Computed values

Within DFT-r2SCAN, a neutral In vacancy in In2Ga2PSb3 [R-3m] (32-atom cell) is found to have a mean outward NN displacement Δr around the defect of 0.122 angstrom and a maximum displacement of a host atom from its unrelaxed position of 0.127 angstrom.

Ag6TeO8 [R-3] was studied in r²SCAN+D3(BJ)-ATM, where its N(E) within ~0.4 eV of EF equals 0.369 states/eV per atom.

Within DFT-r2SCAN, the (101) face of Cr₂La₃N₆ [I4/mmm] (film thickness 7.5 Å) is found to have a N(E) within ~0.2 eV of EF of 0.382 states/eV per atom and a degree of spin polarisation around EF of 95.48 %.

Zn_{Ga} (site 4 of 5) in Ga₅In₃Se₆S₂ [Pm] (1/10 substitution) was studied in r²SCAN+D3(BJ), where its energy of substitution equals 0.6 eV.

The (112̄0) face of PtCo₄Ir [P3̄m1] (film thickness 7.8 Å) was studied in DFT-HSE06, where its N(E) within ~0.2 eV of EF equals 0.225 states/eV per atom, its degree of spin polarisation around EF equals -2.06 % and its maximum local spin moment equals 2.307 μ_B.

As measured, bulk Sr3V2O8 (R-3m) has an optical gap of 3.75 eV (powder, diffuse reflectance edge). The (100) surface of Sr3V2O8 [C2] (13.1 Å film) was studied in DFT-PBEsol, where its calculated minimum vertical band gap equals 3.101 eV.

C_{P} in Cu₃Mg₂P [P6₃/mmc] (1/6 substitution) was studied in DFT-PBEsol, where its energy of substitution equals 3.5 eV.

Within r²SCAN+D3(BJ), C_{Zn} in zinc orthosilicate [I4̄2d] (1/8 substitution) is found to have an energy of substitution of 7.1 eV.

The (110) face of ZnRh₃W₂ [P4/mmm] (film thickness 3.9 Å) was studied in DFT-HSE06 (remark: doubtful: it includes the strain energy of another functional's geometry), where its surface energy equals 2.8 J/m2.

Within HSE12s, Na_{Au} in β-AuTi₃ (1/8 substitution) is found to have a N(E) within ~0.4 eV of EF of 0.676 states/eV per atom.

The (112̄0) face of Al₂VTi₃N₂ [P3m1] (film thickness 7.3 Å) was studied in DFT-HSE06, where its workfunction equals 3.3 eV.

Zn substituting for Sc in wolframite-type ScNbO4 [P2/c] (1 in 8) was studied in DFT-PBEsol (remark: doubtful), where its energy of substitution equals 7.7 eV.

Within DFT-r2SCAN, Mg₂STe [I4̄2d] is found to have a bulk modulus B0 of 48 GPa.

Within DFT-PBEsol, Hf_{Cr} in CrTa₂C₃ [P3̄m1] (1/8 substitution) (remark: doubtful: two programs disagree under PBEsol) is found to have an energy of substitution of -1.9 eV.

As_{Te} (5-fold site) in RbCsTe₃ [Cc] (1/18 substitution) was studied in DFT-PBEsol, where its M_tot per cell equals 1 μ_B and its maximum local spin moment equals 0.285 μ_B.

The (111) surface of NpO2 [Fm-3m] (12.3 Å film) was studied in DFT-r2SCAN, where its ionization potential (IP) equals 4.5 eV.

Within r²SCAN-L, Sc substituting for Zr in Zr3TiWSi3 [P-6c2] (1 in 12) (remark: doubtful: it includes the strain energy of another functional's geometry) is found to have an energy of substitution of 0.0 eV.

The (112̄0) face of MnAgSe₂ [R3m] (film thickness 7.3 Å) was studied in DFT-r2SCAN (remark: not the ground state), where its calculated electronic band gap equals 0.0 eV.

Ag₂SrTe₂ [C2/c] was studied in DFT-HSE06, where its volume equals 32 Å3/atom.

Within TM, a neutral Zn vacancy (site 1 of 4) in Hg2Zn4S3Se3 [P1] (24-atom cell, from the pure elements) (remark: doubtful: it includes the strain energy of another functional's geometry) is found to have a formation energy E_f of 3.1 eV.

Within DFT-HSE06, a (001)-oriented film of Sn₂Ag₂Ba₃ (~8 Å thick, indexed on the ordered crystal's axes, outermost Sn replaced by Pb) is found to have a N(E) within ~0.2 eV of EF of 0.721 states/eV per atom.

SnIn₅Ag₂ [Cm] was studied in DFT-PBEsol (remark: without LO-TO splitting), where its highest optical phonon frequency at Γ equals 141 cm^-1.

Within DFT-r2SCAN, Ge₅SnSiC [Cm] is found to have a ρ_calc of 5.265 g/cm³, an average nearest-neighbor distance of 2.221 angstrom, an average distance from Si to the nearest atom of 1.998 angstrom and an average distance from Sn to the nearest atom of 2.270 angstrom.

Within DFT-PBEsol, the (100) face of MoZrSi [Pnma] (film thickness 10.4 Å) is found to have a calculated electronic band gap of 0.0 eV.

In experiments on bulk AgAlSe2 (I-42d), the band gap is 2.55 eV. The (112̄0) face of silver aluminum diselenide [P3m1] (film thickness 5.6 Å) was studied in HSEsol, where its calculated minimum vertical band gap equals 2.471 eV.

Within DFT-r2SCAN, InTl₄I₅ [Immm] (remark: doubtful) is found to have a hole effective mass (harmonic mean over directions) of 0.543 mₑ.

Within DFT-PBEsol, In₅NiCo₄ [P4/mmm] is found to have a magnetic moment of 0.2 μ_B/atom.

Within DFT-HSE06, the (100) face of Al₅NiPtBa [Imm2] (film thickness 8.2 Å) is found to have a calculated electronic band gap of 0.0 eV.

Neutral V_{Pd} (11-fold site) in ZnPd₅Nb [P4/mmm] (28-atom supercell, elemental reference states) was studied in PET-MAD-S 1.6 (machine-learned potential), where its formation energy E_f equals 2.0 eV.

The (001) face of Al₄GaN₅ [Immm] (film thickness 7.2 Å) was studied in HISS, where its calculated minimum vertical band gap equals 2.409 eV.

Within rev-vdW-DF2, NbMo₂TiC₄ [P1̄] is found to have a N(E) within ~0.4 eV of EF of 0.317 states/eV per atom.

Within DFT-PBEsol, the (110) face of Pd₂ZrSr [P4/mmm] (film thickness 7.2 Å) is found to have a surface energy of 1.0 J/m2.